First-principles data

Compound  Space group  Case  Method  Remark  Result  lab value
hafnium zinc silicide (Hf3ZnSi3)  C2/m, #12  -  DFT (r2SCAN)  -  volume 16.5 Å³ per atom  -
cubic BaSnO3  Pm-3m  -  r2SCAN+rVV10  -  volume 14.0 Å³ per atom  volume = 13.87 Å³/atom (diffraction)
Pb2Bi2Te4S  P-3m1, #164  -  HSE06+D3  -  net moment 0.00 μB per atom  -
lithium silicide (Li2Si)  R-3m, #166  -  DFT (r2SCAN)  -  spin polarisation of the current, negative for the minority spin 0.00 %; lowest plasma frequency of any direction 2.43 eV; highest plasma frequency of any direction 4.78 eV; resistivity times mean free path 23.1 10⁻¹⁶ Ω m²; resistivity times mean free path, along the best axis 17.5 10⁻¹⁶ Ω m²; resistivity times mean free path, along the worst axis 65.8 10⁻¹⁶ Ω m²  -
Fe10Al6B  P-31m  (11-20) surface  DFT (r2SCAN)  -  work function 4.42 eV  -
osmium silicide (OsSi2)  Cmce, #64  -  DFT (r2SCAN)  -  volume 14.1 Å³ per atom  -
lanthanum vanadium oxide (La3VO6)  Cmc2_1, #36  -  r2SCAN+U  the magnetic order is undecided  net moment 0.20 μB per atom  -
Cu7Ag  Pmmm  -  DFT (r2SCAN)  -  shear modulus 46 GPa; Young's modulus 126 GPa  -
ZnInAlSe4  I-4  -  DFT (r2SCAN)  -  hydrostatic piezoelectric coefficient 0.0 pC/N; largest piezoelectric shear coefficient 7.3 pC/N; largest coupling of a shear thickness vibration 1.2 %  -
InTa3N4  Pm-3m  -  DFT (r2SCAN)  -  net moment 0.00 μB per atom  -
CdZnGe2P4  I-4  gap: G0W0, wavelength: 589, thickness: 500  r2SCAN+rVV10  -  computed Kane energy of the transition across the least direct gap 3.44 eV  -
LaSiH  Cmcm, #63  -  hybrid DFT (HSE06)  -  volume 17.8 Å³ per atom  -